CaAgAuSiS4 [C2] was studied in r2SCAN0, where its theoretical band-gap energy equals 2.6 eV.
In_{Ag} in Mg3Ag2Ga9 [C2/m, No. 12] (1 out of 4) was studied in r2SCAN+SOC, where its average DOS within approximately ±0.4 eV of the Fermi level equals 0.309 states/eV per atom.
Li substituting for Co in L12 TiCo3 [Pm-3m] (1 in 24) was studied in r2SCAN meta-GGA (remark: doubtful), where its a equals 3.592 angstrom, its mean distance between the dopant and its 12 nearest neighbours equals 2.582 angstrom and its relative change in volume per atom equals 0.503 %.
Fe_{Ga} (site 2 of 2) in Ga2Al3BN6 [R3, No. 146] (1 out of 8) was studied in r2SCAN meta-GGA, where its a equals 5.279 angstrom, its c lattice constant equals 14.71 angstrom, its mean distance between the dopant and its 4 nearest neighbours equals 1.969 angstrom and its relative change in volume per atom equals 0.132 %.
Within DFT (PBEsol), VWTi2C4 [C2/m, No. 12] is found to have an average DOS within approximately ±0.4 eV of the Fermi level of 0.371 states/eV per atom.
Within r2SCAN meta-GGA, Ba2Ca2PBiO [I4mm, No. 107] is found to have an a of 4.789 angstrom and a c lattice constant of 17.53 angstrom.
The (100) surface of CaLa2ThN4 [I4/mmm, No. 139] (film thickness 5.1 Å) was studied in HSEsol, where its theoretical band-gap energy equals 1.8 eV.
Within DFT (PBEsol), a (10-10)-cut slab of CsVMo2O8 (roughly 15 Å in thickness, outermost Mo sites occupied by Cr) is found to have a mean nearest-neighbor separation of 1.827 angstrom, a thickness between the outermost atoms of 12.53 angstrom and a nearest-neighbour distance from a substitution site to the rest of the slab of 1.593 angstrom.
The (0001) surface of α-Hf (film thickness 10.0 Å) was studied in r2SCAN meta-GGA, where its workfunction equals 4.5 eV. Experimentally, Hf (P63/mmc) has a work function of 3.53 eV (Richardson plot, bulk metal, thermionic emission).
Within DFT-LDA, W substituting for Nb in ZrNb3O6 [R-3] (1 in 12) (remark: doubtful: the moment doesn't fit the electron count, so bands are partly filled on this k-mesh) is found to have a total magnetic moment per cell of 0.791 μB and a largest single-site spin moment (m_max) of 0.211 μB.
The (11-20) surface of Mg3Ga [P-6m2, No. 187] (film thickness 9.5 Å) was studied in HSE06 hybrid DFT, where its theoretical band-gap energy equals 0.0 eV.
Within rVV10, Se_{S} (q = 0) (site 3 of 3) in Sn4S3SeTe4 [P3m1, No. 156] (36-atom supercell) is found to have an average DOS within approximately ±0.4 eV of the Fermi level of 0.493 states/eV per atom.
Within GAM, ThSiSe [I4/mmm, No. 139] (remark: doubtful) is found to have an average DOS within approximately ±0.4 eV of the Fermi level of 0.214 states/eV per atom.
Within B1WC, I substituting for Se (site 2 of 4) in KAsSe2 [Cc] (1 in 16) is found to have a theoretical energy gap between occupied and unoccupied states of 1.110 eV, a total magnetic moment per cell of 1 μB and a largest single-site spin moment (m_max) of 0.229 μB.
Ba4CaF10 [I4/m, No. 87] was studied in HSE06 hybrid DFT, where its theoretical largest E_g near the Fermi energy equals 8.688 eV and its theoretical energy gap between occupied and unoccupied states equals 8.688 eV.
The (110) surface of MgSnN2 [I-42d, No. 122] (film thickness 6.8 Å) was studied in MS1, where its theoretical band-gap energy equals 1.1 eV. As measured, bulk MgSnN2 (alloy, Fm-3m) has a band gap of 2.3 eV.
Within DFT (PBEsol), the (11-20) surface of In3Ga2PSb4 [R3m, No. 160] (film thickness 6.6 Å) is found to have a specific surface energy of 0.4 J/m2.
The (010) surface of Cd3O2S [Cc] (17.0 Å film) was studied in r2SCAN meta-GGA, where its theoretical band-gap energy equals 0.8 eV.
An atomically thin sheet of Pd2GeO6 [C2/m, No. 12] (layer count 1) was studied in HLE16, where its ionisation energy equals 10.3 eV.
Within DD-RSH-CAM, Te_{Nb} in monoclinic YNbO4 (1 out of 8) (remark: doubtful) is found to have a theoretical largest E_g near the Fermi energy of 2.764 eV. As measured, undoped YNbO4 (C2/c) has an optical gap of 4.1 eV (absorbance spectrum).
In_{Zn} in Mg5Zn4 [I4/mmm, No. 139] (1 out of 12) was studied in HSE06 hybrid DFT, where its average DOS within approximately ±0.4 eV of the Fermi level equals 0.305 states/eV per atom.
The (110) surface of MgW4Ir5 [P4/mmm, No. 123] (film thickness 3.9 Å) was studied in vdW-DF2, where its average DOS within approximately ±0.2 eV of the Fermi level equals 0.887 states/eV per atom.
BeCd2SeTe2 [I-4m2, No. 119] was studied in MS0, where its formation energy from the elements equals -0.5 eV/atom.
AgGa2Al3 [C2/m, No. 12] was studied in mBEEF (remark: doubtful), where its average DOS within approximately ±0.4 eV of the Fermi level equals 0.378 states/eV per atom.